First-principles data

| Compound | Space group | System | Method | Remark | Result | lab value |
|---|---|---|---|---|---|---|
| SiTaC2 | R-3m, No. 166 | - | DFT-r2SCAN | - | calculated band gap 0.00 eV | - |
| AlBP2 | P-4m2, No. 115 | +2% [100] uniaxial strain, lateral dimensions fixed | PBE+D3 | - | energy relative to the unstrained cell 4.132 meV/atom; uniaxial stress, positive in tension 4.173 GPa | - |
| L11 PtCu | - | - | DFT-PBEsol | - | resistivity times mean free path, ρλ (in the basal plane) 6.553 10⁻¹⁶ Ω m²; resistivity times mean free path, ρλ (along c) 14.48 10⁻¹⁶ Ω m² | - |
| alpha-Ti | P63/mmc | at 1.5 GPa | DFT-PBEsol | - | resistivity times mean free path, ρλ (in the basal plane) 12.24 10⁻¹⁶ Ω m²; resistivity times mean free path, ρλ (along c) 9.664 10⁻¹⁶ Ω m² | - |
| fluorite cadmium fluoride | - | uniaxial [001] strain of -1% | PET-MAD-S 1.6 (machine-learned potential) | - | volume 12.9 Å³/atom | unstrained CdF2 (Fm-3m): volume 13.03 Å³/atom (diffraction) |
| wurtzite magnesium selenide | P63mc, No. 186 | biaxially strained by +1% in the (0001) plane | DFT-PBEsol | - | electron effective mass 0.19 m_e | - |
| alpha-quartz SiO2 | P3221 | - | DFT-PBEsol | doubtful | hole mass (harmonic mean over directions) 3.265 m_e; Poisson's ratio (Hill average) 0.062 | Poisson's ratio 0.08 (quartz, isotropic mean value for mineral) |
| TiHfC2 | P4/mmm | - | DFT-PBEsol | without LO-TO splitting | highest zone-center phonon 653 cm-1 | - |